DFT results

crystal & space group & system & method & remark & result & experiment \\
\hline
triclinic silicon dioxide & P1, triclinic & neutral B interstitial defect, 24-atom simulation cell & PBEsol+D3(BJ) & - & cell spin magnetic moment 1 μ_B; largest local spin magnetic moment μ_spin 0.340 μ_B & - \\
CaAg2Ge2 & I4/mmm & neutral Ge-on-Ag antisite, 25-atom cell, from the pure elements & AM05 & doubtful: it includes the strain energy of another functional's geometry & ΔEf 0.20 eV & - \\
ScCu2Si & Cmcm & (001) surface, 9.5 Å film & HSE06 & doubtful: it includes the strain energy of another functional's geometry & surface energy σ 1.58 J/m^2 & - \\
orthorhombic MgSbAs & Cmc2_1, orthorhombic & - & HSE06 & doubtful: it includes the strain energy of another functional's geometry & energy relative to the composition-weighted average of MgSb2 and MgAs2 in their Cmce forms 16.73 meV/atom & - \\
monoclinic Nb2MoCrN4 & C2/m, monoclinic & neutral Cr-on-Nb antisite, 32-atom cell, μi = μi(pure element) & r2SCAN+rVV10 & doubtful & ΔEf 1.95 eV & - \\
monoclinic Nb2GeO6 & Cc, monoclinic & Bi at the Nb position (site 1 of 2), Bi doping level: 25% & HSE06 & - & theoretical largest energy gap near the Fermi level 1.367 eV; theoretical HOMO-LUMO energy gap ΔEHL 1.367 eV & - \\
orthorhombic ordered In0.5Ga0.5P0.5Sb0.5(100) & Pmm2, orthorhombic & 14.7 Å thin film & sX-LDA & - & electron affinity χ 4.34 eV & - \\
trigonal CsNaPH(11-20) & P3m1, trigonal & 10.2 Å thin film & HISS & - & theoretical direct gap Eg,dir 1.849 eV & - \\
trigonal Ti9In3O2 & P-3m1, trigonal & - & r²SCAN & - & mean density of states in a window of roughly ±0.4 eV centred on EF 0.979 states/eV per atom & - \\
tetragonal potassium tetrahydroborate & P4_2/nmc, tetragonal & - & r²SCAN & - & cell volume per atom 12.0 Å3/atom & volume 12.01 Å³/atom (diffraction) \\
monoclinic MgCd2Zn3S6 & Cm, monoclinic & neutral F interstitial defect, 36-atom simulation cell & LDA & - & theoretical largest energy gap near the Fermi level 1.551 eV; theoretical HOMO-LUMO energy gap ΔEHL 0.000 eV & - \\
Cu2InAlTe4 & I-42m & - & r2SCAN+SOC & - & formation enthalpy -0.38 eV/atom & - \\
triclinic LiInF3(110) & P-1, triclinic & 8.8 Å thin film & PBEsol & - & theoretical band gap Eg 0.00 eV & - \\
hexagonal WNi7 & P-6m2, hexagonal & Pd at the Ni position (site 3 of 3), 1 in every 21 substituted & PET-OMat-S (machine-learned potential) & - & ΔE_sub 0.23 eV & - \\
tetragonal In4Al3N7 & I-4m2, tetragonal & Pb at the In position (site 1 of 2), Pb doping level: 25% & r²SCAN & - & cell length a 3.358 Å; c 33.82 Å; average bond length at the dopant site (4 nearest neighbors) 2.280 Å; relative change in mean atomic volume 3.503 % & - \\
monoclinic ordered Cd0.4Zn0.6Se0.4Te0.6 & Cm, monoclinic & - & HSE06 & - & minimum atomic pair distance r_min 2.478 Å & - \\
monoclinic Cs2LaBiSe4 & P2/m, monoclinic & - & WC & - & cell volume per atom 34.0 Å3/atom & - \\
CuSiO3 & Pmma & Au substituting for Cu, 1 in 6 & r²SCAN & not the ground state; doubtful: it includes the strain energy of another functional's geometry & ΔE_sub 2.76 eV & - \\
monoclinic Na2UO3(010) & C2/m, monoclinic & 10.2 Å thin film & r²SCAN & - & net spin moment 0.33 Bohr magnetons per atom & - \\
hexagonal TaRu3(0001) & P6_3/mmc, hexagonal & 8.7 Å thin film & HSE06 & doubtful: it includes the strain energy of another functional's geometry & surface energy σ 2.41 J/m^2 & - \\
tetragonal V7Ir & I4/mmm, tetragonal & neutral vanadium-on-Ir antisite, 32-atom simulation cell & HSE06 & - & mean density of states in a window of roughly ±0.4 eV centred on EF 0.895 states/eV per atom & - \\
hexagonal CaAg4Al6 & P-6m2, hexagonal & Cd at the Ag position (9-fold site), 1 in every 12 substituted & vdW-DF2 & - & ΔE_sub 0.84 eV & - \\
tetragonal NiCo2Te4 & I4_1/amd, tetragonal & neutral Co-on-Ni antisite, 28-atom simulation cell & rMS-RPBEl & - & mean density of states in a window of roughly ±0.4 eV centred on EF 0.496 states/eV per atom & - \\
trigonal SrVZnF6 & P312, trigonal & - & PET-OMat-S (machine-learned potential) & - & lowest ω_opt(Γ) (< 0 if imaginary) 102.7 cm⁻¹ & - \\